Calculated properties

* MgZrTa2O8 (P2), neutral Mg-on-Ta antisite (site 2 of 2), 24-atom cell, from the pure elements: LDA (remark: doubtful: it includes the strain energy of another functional's geometry) ΔE$_f$ 9.2 eV
* Sc$_2$Pt$_2$In (P4/mbm, tetragonal), (100) facet, film thickness 11.3 Å: LDA E$_{vac}$ − E$_F$ 3.4 eV
* Ga$_4$AlBN$_4$Sb$_2$ (Cm, monoclinic): HISS density of states N(E) averaged over approximately E$_F$ ± 0.4 eV 0.070 states/eV per atom
* CoPt$_3$Ni$_3$, film with its surfaces parallel to the (010) planes, thickness t ≈ 7 Å (ordered-cell indices), Au substitution at the outermost Pt sites: PBEsol density of states N(E) averaged over approximately E$_F$ ± 0.2 eV 1.356 states/eV per atom, near-E$_F$ spin polarization -62.71 %, highest spin moment of any atom 1.966 μB
* MgZrPtPd (F$\bar{4}$3m, cubic): PBEsol E$_{form}$ -0.8 eV/atom
* Mo$_4$S$_3$Se$_2$Te$_3$ (Pm, monoclinic): r2SCAN+rVV10 unit-cell parameter a 5.751 Å, cell length b 3.345 Å, unit cell dimension c 13.55 Å
* SrCaU$_2$O$_8$ (P2/m, monoclinic): LDA (remark: doubtful) directional harmonic mean hole mass ⟨1/m$_h$*⟩⁻¹ 2.097 m_0
* HfSn$_2$PtSe$_8$ (Cm, monoclinic), atomically thin sheet, 1L: rev-vdW-DF2 calculated energy gap 0.8 eV
* Hg3Zn3S4Se2 (Pmm2), Li substituting for Zn (site 3 of 3), 1 in 6: PBEsol calculated maximum bandgap in the neighbourhood of the Fermi energy 0.395 eV, calculated HOMO-LUMO gap 0.000 eV
* MgMnP (P4/nmm, tetragonal), (100) facet, film thickness 7.4 Å: r²SCAN γ$_{surf}$ 1.2 J/m^2
* Ni$_2$SnSb (P$\bar{6}$m2, hexagonal), neutral Sn monovacancy ($\mathrm{V_{Sn}}$), calculated in a cell of 32 atoms: PBEsol density of states N(E) averaged over approximately E$_F$ ± 0.4 eV 0.526 states/eV per atom
* Mn2PtNi9 (P-3m1): PBEsol c$_{13}$ 112.2 GPa, c$_{33}$ 393.0 GPa, c$_{44}$ 82.60 GPa, highest spin moment of any atom 3.205 μB, Poisson's ratio ν$_H$ in the Hill approximation 0.295, polycrystalline longitudinal sound velocity 5.740 km/s
* Ti2RhC (R-3m), (11-20) surface, 7.4 Å film: r2SCAN+SOC (remark: doubtful: it includes the strain energy of another functional's geometry) γ$_{surf}$ 2.5 J/m^2
* BSi$_2$P (I$\bar{4}$2d, tetragonal), (110) facet, film thickness 5.3 Å: r2SCAN+D4 γ$_{surf}$ 2.0 J/m^2
* In$_8$Te$_2$Se$_3$S$_3$, As incorporated on the Se sublattice ($\mathrm{As_{Se}}$) (site 3 of 3) in a sheet, substitution level 1/6: HSE06 (remark: doubtful) E$_{vac}$ − E$_F$ 5.8 eV
* MgHf$_4$Zn$_5$ (P4/mmm, tetragonal): PBEsol c$_{33}$ 126.9 GPa, c$_{44}$ 69.66 GPa, Poisson's ratio ν$_H$ in the Hill approximation 0.329, polycrystalline longitudinal sound velocity 3.956 km/s, aggregate shear-wave velocity V$_S$ 1.998 km/s, θ$_D$^el 258.1 K
* NaMg$_7$C$_{12}$ (C2/m, monoclinic), two dopants in close proximity: mBEEF total spin magnetic moment of the cell 2.001 μB, highest spin moment of any atom 0.115 μB
* Pt2NiCuAl6 (P3m1), (11-20) surface, 8.3 Å film: SevenNet-0 (machine-learned potential) γ$_{surf}$ 1.0 J/m^2
* Sn$_3$O$_4$ (P2$_1$/c, monoclinic): DSH calculated maximum bandgap in the neighbourhood of the Fermi energy 2.844 eV, calculated HOMO-LUMO gap 2.844 eV; vs experiment: Sn3O4 (P21/c): band gap = 2.46 eV (powder, nanostructure, UV-vis diffuse reflectance)
* Zr9Mo4O3 (P63/mmc): HSE06 density of states N(E) averaged over approximately E$_F$ ± 0.4 eV 0.478 states/eV per atom
* La3LuO6 (Pm), neutral O vacancy (site 2 of 6), 30-atom cell: DD-r2SCANH calculated maximum bandgap in the neighbourhood of the Fermi energy 3.743 eV, calculated HOMO-LUMO gap 1.733 eV
* In3Ga4AlN8 (R3m), Pb substituting for In (site 2 of 3), 1 in 9: r2SCAN+rVV10 energy of substitution 2.5 eV
* Sc$_5$ZrRh$_6$ (Cmmm, orthorhombic): PBEsol average volume per atom 16 A^3/atom
* ZrPd$_5$Zn$_4$ (P4/mmm, tetragonal): SevenNet-0 (machine-learned potential) (remark: doubtful: it relaxed to a cell whose proportions differ from the given one's by over 8%) average volume per atom 15 A^3/atom
* Mn3Co (P63/mmc), Mo substituting for Mn, 1 in 18: mBEEF (remark: doubtful: it includes the strain energy of another functional's geometry) energy of substitution 0.1 eV
* Bi3InTe6 (Cmc21): PET-OMat-S (machine-learned potential) (remark: without LO-TO splitting) highest Γ-point phonon frequency 170 cm^-1
* CuC$_4$N$_2$H$_4$Cl$_2$, atomically thin sheet: HSE06 calculated maximum bandgap in the neighbourhood of the Fermi energy 3.094 eV, calculated HOMO-LUMO gap 3.094 eV, highest spin moment of any atom 0.687 μB
* YScO$_3$ (R$\bar{3}$, rhombohedral), (10$\bar{1}$1) facet, film thickness 9.1 Å: HSE03+SOC EA 1.3 eV
* BaZnSe2 (Pnma), (001) surface, 15.2 Å film: HSE06 EA 3.0 eV
* Mo$_2$GaC MAX phase (P6$_3$/mmc, hexagonal), S incorporated on the C sublattice ($\mathrm{S_{C}}$), substitution level 1/8: r2SCAN+D3(BJ)-ATM energy of substitution 1.0 eV
* Y$_4$ZnGa$_3$ (Imm2, orthorhombic), (100) facet, film thickness 9.9 Å: PET-OMAD-S (machine-learned potential) γ$_{surf}$ 1.1 J/m^2
* Sr$_4$Cu$_2$Al$_3$ (C2/m, monoclinic), (010) facet, film thickness 6.0 Å: HSE06 (remark: doubtful: it includes the strain energy of another functional's geometry) γ$_{surf}$ 0.7 J/m^2